Calculated properties

| Crystal | Space group | System | Method | Remark | Calculated direct gap E_g,dir [eV] | expt. |
|---|---|---|---|---|---|---|
| CdHgZn2Te4 | I-4 | - | HSE06 hybrid DFT | - | 1.331 | - |
| TaNO | C2/m | -1.6% biaxial strain in the (001) plane | AM05 | - | 2.413 | unstrained TaNO (C2/m): smallest direct gap 2.59 eV (powder, optical) |
| MgZn2Te3 | P3m1 | on the lattice of MgCd2Te3 | DFT (PBEsol) | - | 0.828 | - |
| GaSb2O4Br | P4/mmm | on the lattice of InSb2O4Br | TASK | - | 2.704 | - |
| tetragonal SrSiN2 | I-42d | - | HSE06 hybrid DFT | - | 4.824 | SrSiN2 (P21/c): optical gap 4.2 eV (roughly, at an unstated temperature) |
| monoclinic Sc3In3Ga2N8 | P2/m | (010)-plane biaxial strain: +1.2% | DFT-LDA | - | 1.409 | - |
| rhombohedral zinc selenide | R3m | - | TASK | - | 2.923 | ZnSe (F-43m): band gap 2.7 eV (p-type) |
| wurtzite cadmium sulfide | - | (11-20)-plane biaxial strain: +0.5% | PBEsol+D3(BJ)+SOC | - | 0.964 | unstrained CdS (wurtzite, P63mc): band gap 2.45 eV (direct) |
| tetragonal K4OCl2 | I4/mmm | - | r2SCAN meta-GGA | - | 1.317 | - |
| WOI4 | I4/m | - | HSE12+SOC | doubtful: the gap is so narrow that the bands may be crossed or inverted | 0.034 | - |
| CaF2 | Fm-3m | +1.5% uniaxial strain along [110], other dimensions held | r2SCAN meta-GGA | - | 8.165 | unstrained CaF2 (Fm-3m): smallest direct gap 12.1 eV (far-UV reflectance) |
| rhombohedral CaIn2PbBr6 | R3 | - | sX-LDA | - | 3.418 | - |